Computed values

cubic CaO3Zr (space group No. 221), niobium at the zirconium position, x_Nb = 25% | r2SCAN | cell length a 4.086 Å | average of the 6 shortest interatomic distances from the doping site 2.001 Å | change in average atomic volume -2.059 %
ordered Ge0.5Si0.5CrSe3, 2D sheet | PBE | cell length a 6.321 Å | height difference Δz between the highest and lowest atoms 3.254 Å
beta-Cl3Ti (space group No. 193), ruthenium at the titanium position, substituted fraction x = 1/6 | rev-vdW-DF2 | cell length a 6.151 Å | lattice parameter c 5.673 Å | average of the 6 shortest interatomic distances from the doping site 2.381 Å | change in average atomic volume -0.516 %
FeCo2, (0001) film, about 12 Å thick ({111} on the underlying cubic axes) | PBEsol | cell length a 2.466 Å | mean NN distance 2.453 Å | height difference Δz between the highest and lowest atoms 10.06 Å
MnS (space group Fm-3m), Cr substituting for Mn, 12.5% Cr | PBEsol (remark: not the ground state) | cell length a 4.941 Å | average of the 6 shortest interatomic distances from the doping site 2.439 Å | change in average atomic volume -0.581 %
pyrite-type AuSb2, platinum at the gold position, substituted fraction x = 1/8 | r2SCAN | cell length a 6.708 Å | average of the 6 shortest interatomic distances from the doping site 2.715 Å | change in average atomic volume -1.261 %
Cu4Ni (space group No. 12) | PBE | cell length a 8.449 Å | lattice parameter b 2.551 Å | lattice parameter c 6.246 Å | density 8.874 g/cm3 | mean NN distance 2.529 Å | angle between the a and c axes of the conventional cell 119.5 degrees
PtS4Sn (space group No. 156), nitrogen at the sulfur position (site 2 of 4), x_N = 25% | PBE+D3(BJ) | cell length a 3.474 Å | lattice parameter c 9.720 Å | average of the 3 shortest interatomic distances from the doping site 2.158 Å | change in average atomic volume -17.29 %
MoP4TaW2 (space group No. 25), niobium at the tungsten position (site 2 of 2), x_Nb = 25% | PBE | cell length a 3.272 Å | lattice parameter b 6.500 Å | lattice parameter c 5.664 Å | average of the 6 shortest interatomic distances from the doping site 2.512 Å | change in average atomic volume 1.079 %
W2Mo2SSe7 (space group P3m1) | PBE+D3(BJ) | cell length a 3.263 Å | lattice parameter c 25.34 Å
ordered Mg0.75Zn0.25O (space group No. 221), aluminum at the zinc position, substituted fraction x = 1/4 | r2SCAN | cell length a 4.230 Å | average of the 6 shortest interatomic distances from the doping site 1.940 Å | change in average atomic volume 0.797 %
CdPSbSn (space group No. 160), sulfur at the phosphorus position, substituted fraction x = 1/7 | PBEsol | cell length a 4.360 Å | lattice parameter c 21.48 Å | average of the 4 shortest interatomic distances from the doping site 2.620 Å | change in average atomic volume 0.574 %
NiPtTe2 (space group No. 164) | PBE | cell length a 4.173 Å | lattice parameter c 5.421 Å
BrCdS2Sb (space group No. 12) | PBEsol | cell length a 12.85 Å | lattice parameter b 3.924 Å | lattice parameter c 9.484 Å; vs observed: a = 12.938 Å (293.15 K, X-ray diffraction, on the paper's own axes)
MoSeTe (space group No. 187), bismuth at the selenium position, substituted fraction x = 1/8 | rev-vdW-DF2 | cell length a 3.449 Å | lattice parameter c 13.37 Å | average of the 3 shortest interatomic distances from the doping site 2.837 Å | change in average atomic volume 0.704 %
Ge3Si3N8 (space group C2) | LDA | cell length a 9.315 Å | lattice parameter b 6.602 Å | lattice parameter c 6.542 Å
As2Ga2InSb (space group No. 156), selenium at the antimony position, substituted fraction x = 1/4 | LDA | cell length a 4.174 Å | lattice parameter c 10.21 Å | average of the 4 shortest interatomic distances from the doping site 2.568 Å | change in average atomic volume -0.497 %
Al3As2P (space group No. 44) | PBE | cell length a 4.004 Å | lattice parameter b 12.01 Å | lattice parameter c 5.656 Å
ordered In0.5Ga0.25Al0.25N (space group No. 82) | PBE | cell length a 4.782 Å | lattice parameter c 9.370 Å
Ca3MnO4 (space group No. 12) | PBEsol | cell length a 10.91 Å | lattice parameter b 3.312 Å | lattice parameter c 5.731 Å | density 3.893 g/cm3 | mean NN distance 2.304 Å | angle between the a and c axes of the conventional cell 99.73 degrees
MgP2Mo2O10 (space group P1) | PBE | cell length a 5.346 Å | lattice parameter b 5.531 Å | lattice parameter c 7.310 Å
ordered InSb0.5As0.5 (space group No. 115) | PBE | cell length a 4.542 Å | lattice parameter c 12.79 Å | density 5.368 g/cm3 | mean NN distance 2.762 Å | shortest interatomic distance d_min 2.714 Å
ordered Mg0.5Zn0.5O (space group No. 166), nitrogen at the oxygen position, substituted fraction x = 1/14 | PBE | cell length a 3.049 Å | lattice parameter c 14.81 Å | average of the 6 shortest interatomic distances from the doping site 2.137 Å | change in average atomic volume 0.406 %
Ga2Se4Zn (space group No. 82), germanium at the gallium position (site 2 of 2), 10% Ge-doped, under +3% (001) epitaxial strain | PBE | cell length a 5.799 Å | lattice parameter c 10.82 Å | average of the 4 shortest interatomic distances from the doping site 2.559 Å | change in average atomic volume 0.522 %